When CuSCN (3-layer polytype, R3m) is measured, the highest zone-centre phonon is 2173 cm⁻¹ (powder, Raman). Within r2SCAN, CuSCN in P63mc (remark: without LO-TO splitting) is found to have a highest phonon wavenumber at q = 0 (without LO–TO splitting) of 2204 1/cm. Within r2SCAN, wurtzite BeS in P6₃mc (remark: without LO-TO splitting) is found to have a highest phonon wavenumber at q = 0 (without LO–TO splitting) of 609 1/cm. KBi₂SbO₆ in R3 was studied in r2SCAN (remark: without LO-TO splitting), where its highest phonon wavenumber at q = 0 (without LO–TO splitting) equals 714 1/cm. Na₃LiTi₂O₆ in C2/c was studied in HSE06 (remark: without LO-TO splitting), where its highest phonon wavenumber at q = 0 (without LO–TO splitting) equals 724 1/cm. LaCuOS in P4/nmm was studied in r2SCAN (remark: without LO-TO splitting), where its highest phonon wavenumber at q = 0 (without LO–TO splitting) equals 469 1/cm. Within r2SCAN, KSbS₂ in C2/c (remark: without LO-TO splitting) is found to have a highest phonon wavenumber at q = 0 (without LO–TO splitting) of 335 1/cm. ReTeS in F-43m was studied in r2SCAN+rVV10 (remark: without LO-TO splitting), where its highest phonon wavenumber at q = 0 (without LO–TO splitting) equals 451 1/cm. AuPO₃ in C222₁ was studied in r2SCAN+rVV10 (remark: without LO-TO splitting), where its highest phonon wavenumber at q = 0 (without LO–TO splitting) equals 1192 1/cm. Ba₃Ti₃O₆(BO₃)₂ in P31m was studied in r2SCAN (remark: without LO-TO splitting), where its highest phonon wavenumber at q = 0 (without LO–TO splitting) equals 1326 1/cm. Within r2SCAN, Na₂BeF₄ in Fddd (remark: without LO-TO splitting) is found to have a highest phonon wavenumber at q = 0 (without LO–TO splitting) of 852 1/cm. Within r2SCAN+rVV10, Tl₂ZrCl₆ in P2₁/c (remark: without LO-TO splitting) is found to have a highest phonon wavenumber at q = 0 (without LO–TO splitting) of 333 1/cm. Within r2SCAN, Hf₃GeO₈ in I-42m (remark: without LO-TO splitting) is found to have a highest phonon wavenumber at q = 0 (without LO–TO splitting) of 771 1/cm.